We ran PBEsol on the (101) surface of LiNi2Si2 (space group I4/mmm) (spin-paired calculation) and found that its surface energy σ is 1.39 J/m^2.

We ran r²SCAN on Ca2Zr4Ta4C9 (space group R-3m) and found that its mass density is 8.31 g/cm³, its ΔE vs. competing phases is 54 meV/atom, its cohesive energy per atom is 7.43 eV per atom and its total DOS at the Fermi energy is 0.25 per eV per atom.

We ran G₀W₀@r2SCAN on SiC (space group Pbam) (against: water) and found that its calculated fundamental band gap from G₀W₀ is 3.59 eV. In experiments on SiC (phase not stated), the band gap is 3.2 eV.

When Sb6As8Te21 (space group P31c) (no spin) is calculated with r2SCAN+rVV10, the ΔHf is -0.03 eV per atom.

When Y24UMo3O48 (space group R-3) is calculated with r²SCAN, the K0 is 153 GPa.

We ran r²SCAN on CsLuAu2Sb2 (space group P-3m1) and found that its modulus of elasticity in shear is 18 GPa and its Young's modulus E is 49 GPa.

When YbSbSe3 (space group P21/c) is calculated with r2SCAN+D4, the calculated band gap is 0.00 eV.

When Al2O3 (space group C2/c) is calculated with HSE06, the Raman scattering efficiency of the strongest peak above 50 cm⁻¹ (HSE06) is 4.2 10⁻⁹ per cm and steradian, the HSE06-calculated total Raman efficiency S_tot for shifts above 50 cm⁻¹ without LO lines is 28.7 10⁻⁹ per cm and steradian, the area of the most intense Raman band as a percentage of the total spectral area (HSE06) is 15 % and the HSE06 maximum zone-center phonon frequency without the non-analytical term correction is 913 1/cm. When Al2O3 (corundum, R-3c) is measured, the highest zone-centre phonon is 751 cm⁻¹ (ceramic, Raman backscattering).

When the (010) surface of Rb3BiO (space group Cm) is calculated with r2SCAN+rVV10, the E_vac − E_VBM is 2.64 eV.

We ran r²SCAN on Ba2SnS4 (space group Pnma) and found that its mass density is 4.14 g/cm³, its ΔE vs. competing phases is 33 meV/atom and its cohesive energy per atom is 4.39 eV per atom. In experiments on Ba2SnS4 (α, monoclinic, P21/c), the density is 4.24 g/cm³ (X-ray diffraction).

We ran r²SCAN on YCo4Al (space group Cmmm) and found that its ΔHf is -0.23 eV per atom.

We ran r²SCAN on Ti2S3 (space group C2/m) and found that its mass density is 3.66 g/cm³, its ΔE vs. competing phases is 22 meV/atom, its cohesive energy per atom is 5.25 eV per atom and its total DOS at the Fermi energy is 0.61 per eV per atom. In the lab, Ti2S3 (hexagonal) shows a density of 3.71 g/cm³ (theoretical density).

We ran r2SCAN+rVV10 on KGe4Nb16Te16 (space group P4/m) and found that its K0 is 27 GPa.

We ran r²SCAN on Y5Ni10Cu2 (space group Imm2) (no spin) and found that its volume is 15.6 Å³ per atom.

When LaGeSbO6 (space group P312) is calculated with r2SCAN+U, at the ground state's structure, the estimated energy of the trivalent cerium 5d state below the bottom of the conduction band is -0.24 eV.

When NaHoCd2O4 (space group Cmmm) is calculated with HSE06 (remark: 4f levels left out), the calculated band gap is 1.92 eV.